Mn2GaBi3 in P-4m2 was studied in r2SCAN+rVV10, where its volume equals 23.0 Å³ per atom. Sn2Mg2P3As in C2, no. 5 was studied in HISS, where its volume equals 25.2 Å³ per atom. Within DFT-LDA, Al2AuAgO4 in P-6m2, no. 187 (P = 10 GPa) is found to have a volume of 10.3 Å³ per atom. Within r2SCAN meta-GGA, Zn2PdZr3 in P4/mmm, no. 123 is found to have a volume of 18.4 Å³ per atom. Within GGA-PBEsol, Mo2Ti2GeSi in P4mm, no. 99 is found to have a volume of 15.4 Å³ per atom. luzonite-type In0.25Ga0.75P was studied in GGA-PBEsol, where its volume equals 21.4 Å³ per atom. Within EAM (force field), Cu2Ti3 in I4/mmm, no. 139 (P = 4 GPa) is found to have a volume of 14.9 Å³ per atom. PbSr2S3 in P-3m1, no. 164 was studied in r2SCAN meta-GGA, where its volume equals 27.4 Å³ per atom. Within r2SCAN meta-GGA, SnSrLi2Se4 in I-42m, no. 121 is found to have a volume of 25.7 Å³ per atom. CuNiSr2Sb2 in P-6m2, no. 187 (ε_biax = -1.2% in the (0001) plane) was studied in DFT-LDA, where its volume equals 23.6 Å³ per atom. Cd5SSe2Te2 in R3m, no. 160 was studied in PET-OMAD-S (machine-learned potential), where its volume equals 23.6 Å³ per atom. As measured, HgI (I4/mmm) has a volume of 34.92 Å³/atom (150 K, diffraction). HgI in I4/mmm was studied in PET-OMAD-S+D3(BJ) (machine-learned potential), where its volume equals 33.5 Å³ per atom. GaIrMg in I4mm, no. 107 (ε_biax = +2% in the (001) plane) was studied in vdW-DF3-opt2, where its volume equals 15.4 Å³ per atom. Within GFN1-xTB (tight binding), ordered Si0.5Ge0.5 in R3, no. 146 (P = 5 GPa) is found to have a volume of 20.0 Å³ per atom. Ga4Te2SeS in R3m, no. 160 was studied in r2SCAN+D3(BJ), where its volume equals 26.6 Å³ per atom. ZnAgPt2 in Pmmm, no. 47 was studied in PET-OMAD-S (machine-learned potential), where its volume equals 14.9 Å³ per atom.